First-principles data

PBEsol gives Ba3SrH6Br2 in Cm, No. 8 a low-frequency dielectric constant of 11.3.

HSE12s predicts that LaAg2GaS4 in I-4, No. 82 has an elastic-constant Debye temperature T_D of 169.7 K.

PET-MAD-S 1.6+D3(BJ) (machine-learned potential) gives Al5N2P3 in R3m, No. 160 a lowest optical-branch frequency at the BZ center (negative for an imaginary mode) of 82.03 cm⁻¹.

r2SCAN predicts that Cs2Pb2I2Cl3Br in Amm2, No. 38 has an effective mass of electrons of 0.21 m_e.

PBEsol predicts that InAl3P2Sb2 in P3m1 has a bulk elastic modulus of 62 GPa.

HSE12 predicts that CaY2TiO6 in R3, No. 146 has a theoretical smallest valence-to-conduction band gap at the same k-point of 5.886 eV.

r2SCAN predicts that HfScCo in Ima2 has a volume per atom of 18.0 Å³ per atom.

DD-r²SCANH predicts that AgAlSe2 in R-3m, No. 166 has a theoretical smallest valence-to-conduction band gap at the same k-point of 2.459 eV. Measurements on AgAlSe2 (I-42d) find a band gap of 2.55 eV.

PET-OMat-S (machine-learned potential) gives MgZnTe2 in R3m, No. 160 (biaxially strained by +0.75% in the (0001) plane) a volume per atom of 32.4 Å³ per atom.

HSE06 gives NbO in Pm-3m, No. 221 (+0.5% [111] uniaxial strain) (remark: without LO-TO splitting) a highest phonon wavenumber at q = 0 (without LO–TO splitting) of 509 cm⁻¹.

PBEsol predicts that TiRh4Pt in F-43m, No. 216 has a theoretical E_gap of 0.00 eV.

HSE06 gives Ba2Ca2BiTe2Br in I4/mmm, No. 139 a density ρ of 4.792 g/cm³, an average nearest-neighbor distance ⟨d_NN⟩ of 3.277 Å, a lattice parameter a of 6.692 Å, a unit-cell parameter c of 13.91 Å, an average bond length from Ba to its 6 closest atoms of 3.390 Å and an average bond length from Ca to its 6 closest atoms of 3.401 Å.

r2SCAN gives Pb4SSe2Te in Cmmm, No. 65 a lowest optical-branch frequency at the BZ center (negative for an imaginary mode) of 15.93 cm⁻¹.

MACE-MPA-0 (machine-learned potential) gives SiPtO4 in Cmmm a lowest optical-branch frequency at the BZ center (negative for an imaginary mode) of 93.98 cm⁻¹.

r2SCAN gives PdIn in R-3m, No. 166 a D(E) averaged from about 0.4 eV below to about 0.4 eV above E_F of 0.324 states/eV per atom.

r2SCAN predicts that TlBiSe2 in R3m, No. 160 has an E_f of -0.49 eV/atom.